Q: What does r²SCAN+U give for monoclinic NiCuF5 in Cc?
A: The mean atomic volume is 10.9 A^3/atom.

Task: estimate the r²SCAN+U+rVV10 result for hexagonal MnLiI3 in P6322.
Answer: mean atomic volume 30.2 A^3/atom

In experiments on LiMnO2 (I41/amd), the volume is 9.22 Å³/atom (diffraction).
Q: What does r²SCAN give for t-lithium manganese(III) oxide?
A: The mean atomic volume is 9.2 A^3/atom.

Q: What does r²SCAN+D4 give for orthorhombic Ga2Se2S in Imm2?
A: The mean atomic volume is 23.8 A^3/atom.

Task: estimate the HSE result for rhombohedral RbCsO in R3m.
Answer: mean atomic volume 34.4 A^3/atom

Q: What does r²SCAN give for orthorhombic AlLuCaO4 in Aem2?
A: The mean atomic volume is 11.0 A^3/atom.

Task: estimate the r²SCAN+rVV10 result for EuBeSi in P63/mmc.
Answer: mean atomic volume 19.4 A^3/atom

Q: What does r²SCAN+U give for orthorhombic FeMnCoO4 in Imma?
A: The mean atomic volume is 10.6 A^3/atom.

In experiments on AuI (P42/ncm), the volume is 32.48 Å³/atom (diffraction).
Q: What does r²SCAN give for tetragonal AuI (gold(I) iodide) in P42/ncm?
A: The mean atomic volume is 34.6 A^3/atom.

Q: What does r²SCAN give for U2TiO6 in P2/c?
A: The mean atomic volume is 12.6 A^3/atom.

Experiment gives CrF4 (C2/c) a volume of 12.42 Å³/atom (diffraction).
Q: What does r²SCAN+U give for monoclinic CrF4 (chromium tetrafluoride) in Cc?
A: The mean atomic volume is 18.3 A^3/atom.

Q: What does r²SCAN give for Mn3RhAl4 in Im-3m?
A: The mean atomic volume is 13.8 A^3/atom.

Task: estimate the r²SCAN result for tetragonal La2KCl5 in I4/mcm.
Answer: mean atomic volume 27.5 A^3/atom

Q: What does HSE give for tetragonal ZrHf2Ba3O9 in P4/mmm?
A: The mean atomic volume is 14.6 A^3/atom.

Task: estimate the r²SCAN+rVV10 result for MgMnS2 in R-3m.
Answer: mean atomic volume 17.4 A^3/atom

Q: What does r²SCAN give for tetragonal MnCeC in P42/mmc?
A: The mean atomic volume is 17.3 A^3/atom.